formula	symmetry	case	experiment	functional	result
YScMg₂	Fm3̄m	-	-	DFT-r2SCAN	Re ε_r at 633 nm wavelength -4.0; imaginary part of the dielectric function at 633 nm 15
C₁₀H₈N₂O₂S₂Sn	P1̄	-	-	r²SCAN+rVV10	formation energy per atom -0.1 eV atom⁻¹
C4H12Cl9NW3	P-3m1	-	-	r²SCAN+rVV10	E_above_hull 74 meV atom⁻¹; atomization energy per atom 4.04 eV atom⁻¹; ρ 3.77 g/cm^3; formation energy per atom including spin-orbit coupling -0.566 eV atom⁻¹
LaRhAs	P6₃/mmc	-	-	DFT-r2SCAN	Re ε_r at 633 nm wavelength -0.36; imaginary part of the dielectric function at 633 nm 12
Ti₂V₁₁	R3̄m	-	-	DFT-r2SCAN	titanium site moment 0.15 μB
BaAmVO4	I4mm	-	-	DFT-HSE06	calculated band-gap energy 0.7 eV
Ca₂MnCu₃Ge₄	P4̄m2	-	-	DFT-r2SCAN	distance between the nearest copper and germanium atoms 2.41 angstrom; distance between the nearest manganese and germanium atoms 2.50 angstrom; distance between the nearest calcium and copper atoms 3.14 angstrom
CaMnO3	Pnma	-	bulk modulus = 171 GPa (orthorhombic perovskite, powder, angle-dispersive XRD under pressure)	r²SCAN+U	rigidity modulus 114 GPa; Young's modulus of elasticity 287 GPa; Poisson coefficient 0.25; ρ 4.61 g/cm^3; K 194 GPa; A^U 0.06
Hf₆RhIr₅	C2/m	193Ir Mössbauer spectrum	-	DFT-r2SCAN	mean isomer shift δ with respect to metallic iridium 1.72 mm/s
ScNi₅In₇	Imm2	-	-	DFT-r2SCAN	formation energy per atom -0.2 eV atom⁻¹
BaIrZn₂Sn	P4/mmm	-	-	DFT-r2SCAN	unscreened plasma frequency 3.38 eV; rms band velocity at the Fermi level 4.40 ×10⁵ m/s; resistivity–mean free path product (ρλ) 20.4 ×10⁻¹⁶ Ω m²
PtI₃	C2/c	-	-	r²SCAN+rVV10	Bader partial charge averaged over Pt sites 0.03 e; Bader partial charge averaged over I sites -0.01 e
Ca₂MgGa₇	P4̄m2	-	-	DFT-r2SCAN	d_NN(Ga–Ga) 2.45 angstrom; distance between the nearest magnesium and gallium atoms 2.66 angstrom; distance between the nearest calcium and gallium atoms 3.25 angstrom
BaPd₅Si₂	Immm	-	-	DFT-r2SCAN	imaginary part of the interband dielectric function at 3 eV 10; imaginary part of the interband dielectric function at 5 eV 4.6
LiBaYO3	Cmcm	-	-	DFT-r2SCAN	calculated band-gap energy 3.6 eV
Au₄Zn₂AlSn	R3̄m	-	-	DFT-r2SCAN	color coordinate L* 91; color coordinate a* 2; b* 0.00; CIELAB chroma C* 2